r2SCAN gives C15 YRh2 a bulk modulus of 167 GPa.

r2SCAN+rVV10 gives 1T-HfSe2 (without spin polarization) a volume of 25 Å³/atom.

G0W0 from r2SCAN gives TlScF6 (space group R-3, rhombohedral) a calculated band gap by G0W0 of 7.59 eV.

r2SCAN predicts that a neutral nitrogen monovacancy (V_N) in Mg2BiN (space group R-3m, rhombohedral) (in the nitrogen-rich limit) has a defect formation energy of 2.5 eV.

r2SCAN gives Ba2Zn3F10 (space group C2/m) a calculated least direct gap of 5.35 eV.

r2SCAN predicts that the (10-10) surface of Hf6CoGa2 (space group P-62m) has a work function of 4.1 eV.

r2SCAN predicts that NdNi6Ge4 (space group P-6m2, hexagonal) (remark: 4f levels left out) has a calculated band gap of 0.0 eV.

r2SCAN predicts that ZrCr5P3 (space group P21/m, monoclinic) (remark: the magnetic order is undecided) has a net moment of 0.0 μB/atom.

an optimally tuned hybrid with spin-orbit coupling predicts that KGe2N3 (space group Cmc21, orthorhombic) has a calculated band gap of 3.6 eV.

r2SCAN gives the (10-13) surface of PaPt2Al (space group P63/mmc) a work function of 3.7 eV.

r2SCAN with the RPA's correction predicts that a neutral platinum monovacancy (V_Pt) in MgPt6Cu (space group Fm-3m, cubic) has an energy of a vacancy of Pt with the RPA's correction of 1.72 eV.

r2SCAN predicts that the (0001) surface of Ti3VC2Sb2 (space group P3m1) (remark: on the first side of (0001), with the saddle 0.30 eV below the gas) has a barrier to splitting gaseous NH3 in r2SCAN of 0.00 eV.

r2SCAN+rVV10 predicts that Ba7Al4Ge9 (space group Fmm2, orthorhombic) has a net moment of 0.0 μB/atom.

r2SCAN gives the (10-10) surface plane of LiTl3Mo2O8 (space group P63mc, hexagonal) an ionization energy of 6.1 eV.

r2SCAN predicts that Ta2BeB (space group P21/m) has a volume of 12 Å³/atom.

HSE06 gives Sc2TeO6 (space group P321) a calculated band gap of 5.0 eV.

r2SCAN+rVV10 gives ordered Ta1.5Nb0.5Se (space group P4mm, tetragonal) a bulk modulus of 86 GPa.

r2SCAN predicts that the (0001) surface plane of Ca9Ge5 (space group P63/m, hexagonal) has an adsorption energy of whole CH4 in r2SCAN of -0.14 eV.

r2SCAN+rVV10, against HSE06's band edges gives the zinc interstitial (Zn_i) in ordered Sb2Se1.5S1.5 (space group Pmc21, orthorhombic) a defect's donor level, below the conduction-band bottom of 0.54 eV and a defect's deepest level, from the nearer band edge of 0.54 eV.

r2SCAN+rVV10 predicts that SnSO4 (space group P-1, triclinic) has a volume of 14 Å³/atom. When SnSO4 (Pnma) is measured, the volume is 13.87 Å³/atom (diffraction).

r2SCAN+rVV10 gives the (2 1 1) surface plane of K3SbTe3 (space group P213, cubic) (remark: perhaps lowered by a distortion) a surface energy of 0.3 J/m2.

G0W0 with the Wannier-Mott model (from r2SCAN) predicts that alacranite (As8S9) (space group P2/c, monoclinic) (remark: with the binding by the Wannier-Mott model) has a calculated optical gap by G0W0 and the Bethe-Salpeter equation of 2.63 eV and an energy of the lowest direct exciton by G0W0 and the Bethe-Salpeter equation of 2.63 eV.

r2SCAN predicts that the (107) surface of CaZnBi2 (space group I4/mmm) has a surface energy of 0.5 J/m2.

r2SCAN+U predicts that the (1 0 0) surface plane of Ba3V4O13 (space group C2/c, monoclinic) has an adsorption energy of H2O on a metal or metalloid ion of -0.84 eV, an adsorption energy of NH3 on a metal or metalloid ion of -0.59 eV and an adsorption energy of H2O on a metal or metalloid ion less that of NH3 of -0.25 eV.

r2SCAN gives the (2 0 1) surface plane of cattierite (CoS2) a surface energy of 0.8 J/m2.

r2SCAN+rVV10 gives Ag2BiSbSe4 (space group I-4m2, tetragonal) a density of 7.47 g/cm³, an energy above competing phases of 40 meV/atom, a cohesive energy of 3.05 eV/atom and a states at Fermi level of 0.08 per eV per atom.

r2SCAN, under hydrostatic pressure predicts that pectolite (NaCa2Si3O8(OH)) has a bulk modulus under hydrostatic pressure of 91 GPa.

TASK gives Cu2ZnSiTeS3 (space group P1) a calculated excess of the least direct gap over the band gap in TASK of 0.00 eV.

r2SCAN+rVV10 predicts that MgIn2GeN4 (space group Pc, monoclinic) has a bulk modulus of 153 GPa.

r2SCAN+U predicts that Ca2FeTaO6 (space group P21/c) has a net moment of 0.0 μB/atom.

PBEsol gives the (0 1 0) surface plane of Sn7WO16 (space group Immm, orthorhombic) a work function of 5.7 eV.

r2SCAN gives Sc2Co2Ni15 (space group R-3m) a shear modulus of 89 GPa and a Young's modulus of 229 GPa.